Calculated properties

Task: estimate the r2SCAN result for BaMnRuP₂ (P4/nmm).
Answer: cell volume per atom 20.6 Å³ per atom

Task: estimate the r2SCAN+rVV10 result for Fe₅B₆ (Cmmm).
Answer: bulk elastic modulus 249 GPa

Q: What does HSE06 give for ordered Ta₀.₅Nb₀.₅O₂ (P2₁/c)?
A: The formation energy per atom is -2.67 eV per atom.

Task: estimate the r2SCAN result for wurtz-stannite Li₂CdSiS₄.
Answer: ρ 2.84 g/cm^3, formation energy ΔE_cp relative to the most competing phases -31 meV per atom and cohesive energy E_c 3.72 eV per atom
As measured, it has a density of 2.88 g/cm³ (orthorhombic, X-ray density).

Q: What does r2SCAN give for CoSO₄ (cobalt sulphate) (Cmcm)?
A: The formation energy per atom is -1.41 eV per atom.
As measured, CoSO4 (Cmcm) has a formation enthalpy of -888 kJ/mol (powder, 298.15 K, calorimetry).

Q: What does HSE06 give for Cs₃AuPb₄ (Pmmn)?
A: The calculated bandgap is 0.86 eV.

Task: estimate the r2SCAN result for a neutral Cd vacancy in Ba3PdCd3 (Imm2) (Cd-rich).
Answer: defect formation enthalpy ΔH_f 0.85 eV

Q: What does G0W0@r2SCAN give for alpha-bismuth trioxide (P2₁/c)?
A: The calculated G₀W₀ quasiparticle band gap is 3.51 eV.
Experimentally, it has a band gap of 2.8 eV (α, monoclinic).

Task: estimate the r2SCAN+U result for 12R-Rb₂LiFeF₆ (remark: the magnetic order is undecided).
Answer: magnetic moment per atom 0.00 Bohr magnetons per atom

Q: What does derived from HSE06, and from the study of doping limits (r2SCAN+rVV10, against HSE06's band edges) give for ordered Cd₀.₈Zn₀.₂Te (R3m)?
A: The Fermi energy range ΔE_F between the two doping limits is 2.00 eV.

Task: estimate the r2SCAN result for a Tm₃Pd₄Ge₄(121) slab (Immm) (remark: on (121), next to Pd and Tm).
Answer: r2SCAN energy of H₂S fragments coadsorbed on neighboring sites -1.61 eV

Task: estimate the band alignment in G0W0 (on r2SCAN's bands) result for the (11-20) surface of Li2HfTeO6 (R3) (remark: a learned potential puts a cut that couldn't be used 0.18 J/m² lower).
Answer: quasiparticle ionisation energy (IE) from G_0W_0 9.53 eV and G0W0 electron affinity 3.58 eV

Task: estimate the r2SCAN result for Fe₁₃Pt₃ (Amm2).
Answer: ρ 10.76 g/cm^3, formation energy ΔE_cp relative to the most competing phases 33 meV per atom, cohesive energy E_c 4.99 eV per atom and DOS at the Fermi level 0.53 per eV per atom

Task: estimate the r2SCAN result for NdZn (Pm3̄m).
Answer: formation energy per atom -0.34 eV per atom

Q: What does r2SCAN give for NiRhP₆ (C2/m)?
A: The ρ is 4.64 g/cm^3, the formation energy ΔE_cp relative to the most competing phases is 27 meV per atom, the cohesive energy E_c is 4.27 eV per atom and the DOS at the Fermi level is 0.39 per eV per atom.

Q: What does r2SCAN+rVV10 give for Ag₈Hg₁₆In₇NbSe₃₂ (P1)?
A: The G-modulus is 12 GPa and the Young modulus is 32 GPa.

Task: estimate the r2SCAN result for a Li₃Cu₂O₄(201) slab (C2/m).
Answer: H adsorption energy (r2SCAN) -1.22 eV, S adsorption energy (r2SCAN) 1.15 eV and hydrogen adsorption energy minus sulfur adsorption energy with the r2SCAN meta-GGA functional -2.36 eV

Task: estimate the HSE06, as a correction to r2SCAN+rVV10 result for an InGa₂N₃(100) slab (Cmc2₁) (remark: from the mean of two faces 0.6 eV apart; about 0.6 eV more on a face of like energy).
Answer: ionization potential from the HSE06 hybrid functional 5.99 eV and depth of the HSE06 conduction band edge below the vacuum level at the most stable surface 3.66 eV

Q: What does r2SCAN+rVV10 give for Y₃InS₆ (Cmc2₁)?
A: The G-modulus is 33 GPa and the Young modulus is 85 GPa.

Q: What does RPBE give for a PrPd₂Al(101) slab (Pnma) (remark: on (101), with the saddle 0.37 eV below the gas)?
A: The RPBE activation energy for H₂S dissociation from the gas phase is 0.00 eV.

Task: estimate the HSE06 result for CsErZnTe₃ (Cmcm).
Answer: cell volume per atom 36.7 Å³ per atom
Experiment gives it a volume of 35.01 Å³/atom (153 K, diffraction).

Task: estimate the r2SCAN result for Pd₄Al₃Ge (R3).
Answer: ρ 8.25 g/cm^3, formation energy ΔE_cp relative to the most competing phases 24 meV per atom, cohesive energy E_c 4.66 eV per atom and DOS at the Fermi level 0.20 per eV per atom

Q: What does r2SCAN+rVV10 give for Ga₂Te₂S (Imm2)?
A: The G-modulus is 20 GPa and the Young modulus is 50 GPa.

Task: estimate the r2SCAN result for the (11-1) surface of Sr2TmTaO6 (P21/c).
Answer: surface energy σ 1.26 J/m²